Computed values

[BLYP] Pt2B in P4/mmm: V/N = 13.9 Å3/atom
[HISS] cubic Pt3Rh in Pm-3m: V/N = 14.6 Å3/atom
[LDA] orthorhombic ordered BaZn0.5Cd0.5 in Imm2 (remark: doubtful: it relaxed to a cell whose proportions differ from the given one's by over 8%): V/N = 29.8 Å3/atom
[r²SCAN+D3(BJ)] rhombohedral ZnIn2S4 in R3m: V/N = 22.7 Å3/atom [experimental value: volume 22.65 Å³/atom (diffraction)]
[GGA-PBEsol] zircon-type lanthanum orthovanadate: V/N = 14.9 Å3/atom [experimental value: LaVO4 (P21/c): volume 13.90 Å³/atom (293 K, diffraction)]
[r²SCAN] TiMo3N4 in P2/m, +4.5% biaxial strain in the (001) plane: V/N = 10.6 Å3/atom
[vdW-DF2] tetragonal cobalt distannide in I4/mcm, (100) plane strained biaxially by +0.8%: V/N = 21.1 Å3/atom [experimental value: unstrained CoSn2 (I4/mcm): volume 18.42 Å³/atom (diffraction)]
[GGA-PBEsol] TiMoCo6 in I4/mmm: V/N = 11.0 Å3/atom
[r²SCAN+D3(BJ)] trigonal Hf2PtS6 in P-3m1: V/N = 21.0 Å3/atom
[GFN1-xTB (tight binding)] Bi3Se4 in R-3m, +2% uniaxial strain along [0001] (remark: doubtful: it relaxed to a cell whose proportions differ from the given one's by over 8%): V/N = 26.1 Å3/atom [experimental value: unstrained Bi3Se4 (R-3m): volume 29.67 Å³/atom (diffraction)]
[r²SCAN] tetragonal ordered In0.5Ga0.5BN2 in I-42m: V/N = 9.2 Å3/atom
[rev-vdW-DF2] hexagonal CeHI2 in P6_3/mmc: V/N = 28.3 Å3/atom
[r²SCAN] orthorhombic ordered Sn0.5Si0.125Ge0.375 in Pmm2: V/N = 28.3 Å3/atom
[GGA-PBEsol] rhombohedral P6Sc8Sn in R-3, external pressure of 1.5 GPa: V/N = 20.3 Å3/atom
[GGA-PBEsol] rhombohedral Ge7S6Se in R-3: V/N = 19.3 Å3/atom
[MACE-MPA-0 (machine-learned potential)] A15 Cr3Ge, uniaxially strained by +1% along [111]: V/N = 12.1 Å3/atom
[r²SCAN] orthorhombic C2HfV2 in Imm2: V/N = 11.8 Å3/atom
[N12] rhombohedral Cu3S2Se in R3m: V/N = 17.9 Å3/atom
[HSE] tetragonal Cu2O2Sr in I4_1/amd, (100) plane strained biaxially by -1%: V/N = 14.7 Å3/atom
[GGA-PBEsol] orthorhombic GeMgS3 in Pnma: V/N = 18.0 Å3/atom
[rVV10] triclinic C4H5N3O2 in P1, external pressure of 1 GPa: V/N = 8.8 Å3/atom [experimental value: C4H5N3O2 (P1) at ambient pressure: volume 9.69 Å³/atom (105 K, diffraction)]
[PET-OMat-S (machine-learned potential)] Fe in Fm-3m: V/N = 10.3 Å3/atom [experimental value: volume 11.58 Å³/atom (diffraction)]
[HSE] MnIrZn4 in C2/m: V/N = 14.2 Å3/atom
[GGA-PBEsol] monoclinic BiLuO4 in P2_1/c, uniaxially strained by -1% along [001]: V/N = 12.9 Å3/atom
[SCAN] cubic K2O6PoTi in Fm-3m: V/N = 12.9 Å3/atom
[GGA-PBEsol] monoclinic barium pyroarsenate in C2/m: V/N = 18.3 Å3/atom
[r²SCAN] cubic strontium monosulfide in Pm-3m: V/N = 24.3 Å3/atom [experimental value: SrS (Fm-3m): volume 27.14 Å³/atom (diffraction)]
[BEEF-vdW] rhombohedral AsSc2Te in R-3m, uniaxially strained by +3% along [11-20]: V/N = 23.7 Å3/atom
[GGA-PBEsol] Li4Ta3NbO12 in Im-3m: V/N = 12.0 Å3/atom
[r²SCAN] trigonal Co5Ni3Ru2 in P3m1: V/N = 11.5 Å3/atom
[r²SCAN] tetragonal PdSi2Ta2 in P4/mbm: V/N = 15.0 Å3/atom
[vdW-DF2] monoclinic C4HClN2S2 in P2_1/c, external pressure of 1.5 GPa: V/N = 15.5 Å3/atom [experimental value: C4HClN2S2 (P21/c) at ambient pressure: volume 16.40 Å³/atom (100 K, diffraction)]